Calculated properties

When hexagonal RbCdCO3H in #187 is calculated with r²SCAN, the calculated smallest direct gap is 1.581 eV.
When orthorhombic Ti-Pt-Cu compound TiPt3Cu2 in #65 is calculated with PET-OMAD-S (machine-learned potential) (remark: without LO-TO splitting), the highest zone-center phonon is 248 cm-1.
We ran revTPSS on orthorhombic strontium platinum hydride SrPtH4 in #71 (applied [001]–[100] shear of +2.25%) and found that its electron effective mass is 0.28 m_e.
We ran r²SCAN on tetragonal Cd5OTe4 in #119 (uniaxial strain ∥ [001]: -1.2%) and found that its electron effective mass is 0.08 m_e.
We ran DD-r2SCANH on rhombohedral sodium lanthanum zirconium oxide NaLaZr2O6 in #146 (lattice fixed to that of NaLaTi2O6) and found that its calculated smallest direct gap is 6.774 eV.
When rhombohedral Ru-Cu-Ni compound Ru5Cu2Ni in #166 is calculated with MACE-MPA-0 (machine-learned potential), the volume is 13.1 Å³/atom.
We ran LDA on tetragonal sodium thallium niobium oxide Na2TlNbO4 in #121 (ε_biax = +2% in the (110) plane, all other strains zero) and found that its hole mass (harmonic mean over directions) is 2.124 m_e, its energy relative to the unstrained cell is 4.024 meV/atom and its mean in-plane stress, positive in tension is 1.982 GPa.
When Sn5S6Te4 in P3m1 is calculated with HSEsol, the calculated band gap is 0.00 eV.
When PdNi7Si8 in Cm is calculated with r²SCAN, the formation energy is -0.46 eV/atom.
We ran HSE on tetragonal lead silver sulfide PbAg2S2 in #141 and found that its density is 6.778 g/cm³, its mean distance to the nearest neighbour is 2.504 Å, its lattice constant a is 6.096 Å, its lattice constant c is 12.85 Å and its mean distance from the Pb site to its 6 nearest neighbours is 3.032 Å.
We ran HSE on Ti5Co2 in C2/c (at 15 GPa) (remark: doubtful: the average over energy may be far from the value at the Fermi level itself, and can even change the other way) and found that its density of states within about 0.4 eV of the Fermi level is 0.410 states/eV per atom.
We ran HSE on akimotoite (MgSiO3) in #148 (biaxial ε∥ = -3%, (11-20) plane) and found that its calculated band gap is 8.60 eV. Experimentally, unstrained MgSiO3 (enstatite, Pbca) has a band gap of 8.8 eV (300 K, normal-incidence specular reflectance).
When TiCoPtAl in P4222 is calculated with MACE-MPA-0 (machine-learned potential), the formation energy is -0.69 eV/atom.
We ran rev-vdW-DF2 on wurtzite HgS and found that its elastic Debye temperature is 149.8 K. When HgS (phase not stated) is measured, the Debye temperature is 152 K (calorimetric, extrapolated to 0 K).
When tetragonal K5AgO2Se in #123 (uniaxial strain ∥ [001]: +2%, transverse dimensions constant) is calculated with GGA-PBEsol, the electron effective mass is 0.52 m_e.
We ran SevenNet-l3i5+D3(BJ) (machine-learned potential) on rhombohedral Sc2CI2 in #166 (initially C2/m) and found that its formation energy is -1.17 eV/atom.
When ScGe2InTe5 in P3m1 (on the lattice of ScGe2BiTe5) is calculated with GW (G0W0 from HSE06), the calculated smallest direct gap is 1.028 eV.
When cubic ordered CuI0.75Cl0.25 in #215 (biaxial ε∥ = -0.5%, (001) plane) is calculated with r²SCAN, the density is 5.535 g/cm³, the mean distance to the nearest neighbour is 2.467 Å, the shortest distance from Cl to its first shell of neighbours is 2.394 Å, the longest distance from Cl to its first shell of neighbours is 2.394 Å and the strain normal to the (001) plane is 0.787 %.
We ran PET-OMat-S (machine-learned potential) on tetragonal Nb-Rh-Zn compound NbRh2Zn in #139 (applied [001]–[110] shear of +1.8%) and found that its energy relative to the unstrained cell is 1.411 meV/atom and its shear stress is 1.675 GPa.
When hexagonal YHCl2 in #194 is calculated with rVV10, the electron effective mass is 0.79 m_e.
When 1T-PdSe2 (uniaxial strain ∥ [0001]: -1.2%) is calculated with GGA-PBEsol, the volume is 19.1 Å³/atom. Experiment gives unstrained PdSe2 (Pbca) a volume of 21.20 Å³/atom (diffraction).
We ran HSE on trigonal Co-Pt-Cu compound Co3Pt4Cu5 in #156 (uniaxial strain ∥ [11-20]: -0.75%) and found that its calculated band gap is 0.00 eV.
We ran r²SCAN on cubic Cr-Cu compound CrCu3 in #221 (remark: not the ground state) and found that its magnetic moment is 1.09 μB/atom.
We ran PET-MAD-S 1.6 (machine-learned potential) on triclinic CuPS3 in #1 and found that its volume is 21.3 Å³/atom.
When orthorhombic FeSbP in #31 is calculated with r²SCAN, the elastic Debye temperature is 508.1 K.
We ran PET-OMat-S (machine-learned potential) on orthorhombic In2Ga2SbTe3 in #44 (remark: without LO-TO splitting) and found that its highest zone-center phonon is 120 cm-1.
When rhombohedral strontium telluride Sr4Te3 in #166 (uniaxial strain ∥ [1-100]: -0.8%) is calculated with r2SCAN+D3(BJ)-ATM, the volume is 40.6 Å³/atom.
We ran r2SCAN+rVV10 on monoclinic Ti3PtS4Te4 in #10 and found that its density is 5.618 g/cm³, its mean distance to the nearest neighbour is 2.539 Å, its lattice constant a is 6.462 Å, its lattice constant b is 3.602 Å, its lattice constant c is 12.42 Å and its β of the conventional cell is 91.99 °.
When triclinic ScPS4 in #2 (biaxial ε∥ = -2.25%, (001) plane) is calculated with rev-vdW-DF2, the volume is 21.1 Å³/atom.
When Sb2InSn in P4/mmm (-3% biaxial strain in the (001) plane) is calculated with HISS, the volume is 26.5 Å³/atom.
When orthorhombic Ru-Pt-Ag-Al compound Ru2PtAgAl6 in #38 is calculated with HSE, the volume is 14.2 Å³/atom.
When tetragonal Os2PO5 in #141 (uniaxial strain ∥ [001]: -3%) is calculated with PET-MAD-S 1.6 (machine-learned potential), the volume is 11.4 Å³/atom.